DFT results

Within HISS+SOC, CdCuLaPd (R3m) is found to have a volume of 22.0 Å^3/atom.
NaAg3HfS4 (P-43m) was studied in PBEsol, where its lowest q = 0 optical phonon frequency ν<sub>opt</sub> (minus sign if imaginary) equals 42.84 cm^-1.
AgCu<sub>2</sub>Ti (Pmm2) was studied in SevenNet-0 (machine-learned potential), where its formation energy equals 0.07 eV/atom.
Within WC, Li<sub>3</sub>O<sub>4</sub>Sb (I4/mmm) is found to have a formation energy of -1.81 eV/atom.
Ca4GeTe2S3 (C2) (-2.4% uniaxial strain along [100], other dimensions held) was studied in HSE06, where its calculated energy gap equals 2.44 eV.
AgCa<sub>2</sub> (I4/mcm) was studied in SCAN (remark: doubtful: it includes the strain energy of another functional's geometry), where its formation energy equals -0.26 eV/atom.
Within MACE-MPA-0 (machine-learned potential), Cu5Al4 (I4/mmm) (-1% uniaxial strain along [100]) is found to have a volume of 13.3 Å^3/atom.
La2Ni4InSi3 (P-4m2) was studied in MACE-MPA-0 (machine-learned potential), where its volume equals 17.4 Å^3/atom.
Within vdW-DF, H<sub>7</sub>K<sub>3</sub>Si (P4/mbm) is found to have a calculated energy gap of 3.45 eV.
Al<sub>3</sub>Ni<sub>2</sub>Pt (P3m1) was studied in HSE03, where its N(E) within ~0.2 eV of E<sub>F</sub> equals 0.368 states/eV per atom.
Within r²SCAN, O<sub>4</sub>PbSr<sub>2</sub> (I4/mmm) is found to have a formation energy of -2.22 eV/atom. When O4PbSr2 (Pbam) is measured, the formation enthalpy is -1565 kJ/mol (powder, 298.15 K, isoperibol solution calorimetry in 6M HCl).
BrCl<sub>6</sub>K (C2/m) was studied in LAK, where its calculated energy gap equals 2.46 eV.